r2SCAN+rVV10 gives magnesite (MgCO₃) (R3̄c) a computed band gap Eg of 5.8 eV.
HSE06 hybrid DFT gives La2PdH3O2 (C2/m) a computed band gap Eg of 0.3 eV.
r2SCAN+D4 gives (C₂N₂)(Cl₂) (Immm) a computed band gap Eg of 3.1 eV.
HSE06 hybrid DFT predicts that Tl₄BiO₂F₃ (P4/nmm) has a computed band gap Eg of 1.8 eV.
r2SCAN meta-GGA gives Mn₄PN₅ (C222) a computed band gap Eg of 0.0 eV.
r2SCAN meta-GGA predicts that Zr₆Ta₄N₅ (Amm2) has a computed band gap Eg of 0.0 eV.
r2SCAN+rVV10 gives Cs₂Fe₅O₈ (P3m1) a computed band gap Eg of 0.6 eV.
HSE06 hybrid DFT gives Bi2MnS4 (C2/m) a computed band gap Eg of 1.8 eV.
r2SCAN+rVV10 gives Y(OH)3·H2O (Pmn21) a computed band gap Eg of 5.2 eV.
r2SCAN meta-GGA predicts that CuFeSe₂ (I4̄2d) has a computed band gap Eg of 0.4 eV.
r2SCAN meta-GGA predicts that Sc₂Zr₃Si₃C (P6₃/mcm) has a computed band gap Eg of 0.0 eV.
r2SCAN meta-GGA predicts that ZrFe3CoP2 (Amm2) has a computed band gap Eg of 0.0 eV.
r2SCAN meta-GGA gives CaAu₂F₈ (I4/m) a computed band gap Eg of 2.4 eV.
r2SCAN meta-GGA gives CaOs2O6 (R32) a computed band gap Eg of 0.7 eV.
HSE06 hybrid DFT predicts that Pd5Cl14 (C2/m) has a computed band gap Eg of 0.8 eV.
r2SCAN0 predicts that K₂LiAlF₆ (P6₃mc) has a computed band gap Eg of 11.4 eV.
HSE06 hybrid DFT gives CaBe2P2 (P-3m1) a computed band gap Eg of 1.4 eV.
HSE06 hybrid DFT gives YHf2NbO8 (C2) a computed band gap Eg of 5.1 eV.
In experiments on BaCuScS3 (Cmcm), the optical gap is 2.06 eV (at an unstated temperature, by diffuse reflectance, on a powder). HSE06 hybrid DFT gives BaCuScS₃ (Cmcm) a computed band gap Eg of 1.8 eV.
Experiment gives Si0.5Ge0.5 (alloy, amorphous) an optical gap of 1.45 eV (film, hydrogenated a-Si,Ge:H, about 50 at.% Ge, glow discharge, Tauc plot). r2SCAN meta-GGA predicts that zinc-blende GeSi (F4̄3m) has a computed band gap Eg of 0.8 eV.
DD-r2SCANH with spin-orbit coupling predicts that Pb₂La₂O₇ (Fd3̄m) has a computed band gap Eg of 2.7 eV.
r2SCAN meta-GGA predicts that InAlS₂ (I4/mcm) has a computed band gap Eg of 0.0 eV.
G0W0 with spin-orbit coupling gives BaCaMgAs2 (Cmc21) a computed band gap Eg of 1.6 eV.
HSE06 hybrid DFT gives KSc₂InSe₄ (P2/m) a computed band gap Eg of 1.1 eV.